Simulation summary

calcium metagermanate perovskite (Pnma, orthorhombic) by rev-vdW-DF2 → calculated E$_g$ 2.24 eV
Ba4Ru3O10 (Cmce) by HSE06+D3 → calculated E$_g$ 1.66 eV
α-tin(II) sulfide (Pnma, orthorhombic), on the r2SCAN+rVV10 structure by HSE06, changed by as much as spin-orbit coupling changes the semilocal one → calculated E$_g$ 1.16 eV [experiment: band gap = 1.16 eV (orthorhombic (GeS-type, Pnma), single crystal, 20 K, x-polarised optical absorption)]
spinel cadmium chromite by HSEsol → calculated E$_g$ 3.81 eV
rocksalt potassium bromide (Fm-3m, cubic) by PBE+D3 → calculated E$_g$ 4.48 eV [experiment: band gap = 7.4 eV]
Li$_2$In$_2$GeS$_6$ (Cc, monoclinic) by DFT-HSE06 → calculated E$_g$ 3.19 eV [experiment: band gap = 3.45 eV]
monoclinic Ba2CuTeO6 (C2/m, monoclinic) by r²SCANh → calculated E$_g$ 2.64 eV
Ba$_2$B$_6$O$_9$(OH)$_4$ (P2$_1$, monoclinic), on the r2SCAN structure by G0W0 from r²SCAN, plus r²SCAN's shift by spin-orbit coupling → calculated E$_g$ 8.69 eV